Computed values

| compound | symmetry | case | method | calculated energy gap [eV] | experimental value |
|---|---|---|---|---|---|
| SiGe5 | I-4m2 | (100) surface, 4.0 Å film, hydrogen-capped | HSE06@PBE | 2.73 | - |
| rhombohedral Pb3CdS4 | R-3m | - | hybrid DFT (HSE06) | 1.07 | - |
| monoclinic SnPtS2Se2 | Pm | - | HSE06@PBE | 1.22 | - |
| cubic Mg2CuAuF6 | Fm-3m | - | DFT (r2SCAN) | 0.00 | - |
| tetragonal LuNaSSe | I4_1md | - | HSE06@PBE | 2.91 | - |
| β-Sn3N4 | P63/m | (0001) surface, 6.9 Å film | DFT (r2SCAN) | 0.61 | bulk Sn3N4 (γ, spinel, Fd-3m): band gap 1.6 eV (direct, approximate) |
| ScInGaAlN4 | Pm | - | hybrid DFT (HSE06) | 2.97 | - |
| wurtzite MgTe | P63mc | (10-10) surface, 4.0 Å film | HSE06@PBE | 3.65 | bulk MgTe (β, wurtzite, P63mc): band gap 3.49 eV (direct) |
| low quartz (silicon dioxide) | - | (0001) surface plane, 9.1 Å thick | HSE06+D3(BJ) | 5.37 | bulk SiO2 (quartz, P3121): band gap 9.0 eV (approximate) |
| rhombohedral PbSnSTe | R3m | - | DFT (r2SCAN) | 0.45 | - |
| (11-20) rhombohedral ordered In0.6Al0.4P surface | R3m | 6.1 Å thick | DFT (PBE) | 0.60 | In0.6Al0.4P (alloy, P63mc): band gap 2.23 eV (nanostructure, 300 K, photoluminescence) |
| (10-10) trigonal K2Pb2Si2O7 surface | P-3 | 9.9 Å thick | HSE06+D3(BJ) | 4.21 | - |
| 3R-tungsten disulphide | - | 2D slab, number of layers: 3 | HSE06@PBE | 1.64 | WS2 (R3m): optical gap 2.0 eV (nanostructure, 1 layer, 295 K, photoluminescence) |
| tetragonal Cs2PbSnBr2Cl4 | I4/mmm | - | PBE0@PBE | 2.26 | - |
| monoclinic Cs5KCl6 | C2/m | - | HSE06@PBE | 6.65 | - |
| (110) cubic boron phosphide surface | - | 20.9 Å thick | HSE06@PBE | 1.17 | bulk BP (zinc blende, F-43m): band gap 2.0 eV |
| orthorhombic Ti2TaMoSi4 | Pmm2 | - | DFT (PBE) | 0.00 | - |
| (11-20) hexagonal MoSiC2 surface | P6_3mc | 4.7 Å thick | DFT (PBE) | 0.00 | - |
| tetragonal SiHfO4 | P4/nbm | - | HSE06@PBE | 6.09 | SiHfO4 (amorphous): band gap 6.0 eV |
| monoclinic ordered Ga0.5AlIn0.5O3 | Pm | - | HSE06@PBE | 4.22 | - |
| zinc(II) oxide (ZnO) | - | (100)-oriented film, slab thickness of about 11 Å | HSEsol | 2.58 | - |
| (10-10) hexagonal diamond silicon surface | - | H-capped slab of thickness 16.6 Å | revTPSS | 0.58 | bulk Si (4-layer polytype, P63/mmc): band gap 1.2 eV (optical transmission) |
| 4H-zinc sulphide | P6_3mc | - | DFT (PBE) | 2.05 | band gap 3.85 eV (4H) |
| trigonal Mg3CdZn2O6 | P3m1 | - | DFT (PBEsol) | 1.57 | - |